Calculations on MgBi2O5 [Cmcm] with SCAN yield a calculated E_gap of 0.0 eV.
With vdW-DF-cx, we obtain for YFe3 [R-3m] a calculated E_gap of 0.0 eV.
Calculations on IrGe [Pnma, #62] (under biaxial strain of +0.5% in the (001) plane) with DFT-PBEsol yield a calculated E_gap of 0.0 eV. Measurements on unstrained IrGe (Pnma) find a band gap of 0 eV (a metal, no gap).
Calculations on Re₃NbS₄Se₄ [P3m1, #156] with DFT-r2SCAN yield a calculated E_gap of 0.0 eV.
Calculations on AlAgPtRu [P4̄3m, #215] with DFT-r2SCAN yield a calculated E_gap of 0.0 eV.
With PBE0@PBE, we obtain for corundum-type In₂O₃ ([0001] axis strained uniaxially by +3%) a calculated E_gap of 3.3 eV. As measured, unstrained In2O3 (corundum type, R-3c) has a band gap of 3.0 eV (approximate).
With optB88-vdW, we obtain for GaInHgTe₄ [C2, #5] a calculated E_gap of 0.5 eV.
With DFT-PBEsol, we obtain for Ni₉Fe₂Mn [Cmmm, #65] (under biaxial strain of -0.8% in the (001) plane) a calculated E_gap of 0.0 eV.
With DFT-PBEsol, we obtain for MnGeO₃ [R3c, #161] (remark: not the ground state) a calculated E_gap of 0.0 eV.
Calculations on W₄SSe₇ [P3m1, #156] (under biaxial strain of +1.2% in the (0001) plane) with DFT-PBE yield a calculated E_gap of 0.7 eV.
Calculations on NbCrO₄ [I4̄m2, #119] (under biaxial strain of -0.5% in the (110) plane) with DFT-r2SCAN (remark: doubtful) yield a calculated E_gap of 0.4 eV. Experimentally, unstrained NbCrO4 (alloy, P42/mnm) has a band gap of 2.39 eV (UV-vis diffuse reflectance).
Calculations on Ga₂TeSe [P3m1, #156] with PBE+D3(BJ) yield a calculated E_gap of 0.2 eV. Experiment gives GaTe0.5Se0.5 (alloy, monoclinic, C2/m) a band gap of 1.8 eV (nanostructure, photoluminescence).
With DFT-PBEsol, we obtain for NiCo₂Ru₂Si₁₀ [Cm, #8] (ε_biax = +3% in the (001) plane, all other strains zero) a calculated E_gap of 0.0 eV.
With DFT (LDA), we obtain for TiHfSi₂ [Cmmm, #65] a calculated E_gap of 0.0 eV.
With DFT-r2SCAN, we obtain for pyrochlore-type Zr₂La₂O₇ ([001] axis strained uniaxially by +4.5%) a calculated E_gap of 4.4 eV.
With DFT-PBE, we obtain for FeCu [P6̄m2, #187] (ε_biax = -3% in the (101̄0) plane, all other strains zero) a calculated E_gap of 0.0 eV.
Calculations on Zn₂PbMgTe₄ [P4̄m2, #115] (lattice parameters set to MgCdZn₂Te₄ values) with DFT-HSE06 yield a calculated E_gap of 1.4 eV.
Calculations on GaInN₂ [Pmc2₁, #26] with HSE06@PBE yield a calculated E_gap of 1.6 eV. In experiments on In0.5Ga0.5N (alloy, wurtzite, P63mc), the band gap is 1.75 eV (film, 295 K, optical absorption).
Calculations on TaTlS₃ [Pnma, #62] ([100] axis strained uniaxially by +1.5%) with PBE0@PBE yield a calculated E_gap of 1.9 eV. When unstrained TaTlS3 (chain structure of edge-sharing double octahedra, Pnma) is measured, the band gap is 0.78 eV (powder, optical measurement).
With DFT-PBE, we obtain for Ti₂TaHfO₈ [Cmmm, #65] a calculated E_gap of 0.0 eV.
Calculations on Tl3SbO3 [R3m] with DFT-HSE06 yield a calculated E_gap of 1.7 eV.
Calculations on FeTe [Cmme, #67] (ε_biax = +2.4% in the (001) plane, all other strains zero) with DFT (LDA) yield a calculated E_gap of 0.0 eV.
Calculations on InSbNi₂O₆ [R3, #146] with DFT-r2SCAN yield a calculated E_gap of 1.1 eV.
With DFT-HSE06, we obtain for VAuO₂ [R3̄m, #166] a calculated E_gap of 0.0 eV.